First-principles data

rhombohedral MgGeN2 (magnesium germanium nitride) (R-3m), -0.5% uniaxial strain parallel to [1-100]; HSE06; lattice constant c: 14.86 Å; density: 5.578 g/cm³; mean distance to the nearest neighbour: 2.058 Å; shortest distance from Ge to its first shell of neighbours: 2.016 Å; longest distance from Ge to its first shell of neighbours: 2.028 Å; mean transverse strain: 0.095 %; vs lab value: unstrained MgGeN2 (Pna21): density 4.41 g/cm³ (X-ray density, X-ray powder diffraction)
TaRu (P4/mmm), -0.5% biaxial strain in the (100) plane; r2SCAN; lattice constant c: 3.380 Å; density: 14.91 g/cm³; mean distance to the nearest neighbour: 2.739 Å; shortest distance from Ru to its first shell of neighbours: 2.739 Å; longest distance from Ru to its first shell of neighbours: 3.380 Å; strain normal to the (100) plane: 0.500 %; vs lab value: unstrained TaRu (L1_0, P4/mmm): density 14.83 g/cm³; unstrained TaRu (P4/mmm): a = 3.053, c = 3.389 Å (diffraction)
rhombohedral In3GaTeSe3 (R3m), -2.4% uniaxial strain parallel to [11-20]; HSE06+D3; lattice constant c: 52.12 Å; density: 5.376 g/cm³; mean distance to the nearest neighbour: 2.639 Å; shortest distance from Se to its first shell of neighbours: 2.525 Å; longest distance from Se to its first shell of neighbours: 2.643 Å; mean transverse strain: 0.933 %
rhombohedral KGdTe2 (R-3m), +1% uniaxial strain parallel to [1-100]; PBEsol; lattice constant c: 24.19 Å; density: 5.352 g/cm³; mean distance to the nearest neighbour: 3.189 Å; shortest distance from Te to its first shell of neighbours: 3.093 Å; longest distance from Te to its first shell of neighbours: 3.484 Å; mean transverse strain: -0.278 %; vs lab value: unstrained KGdTe2 (R-3m): a = 4.497, c = 24.433 Å (diffraction)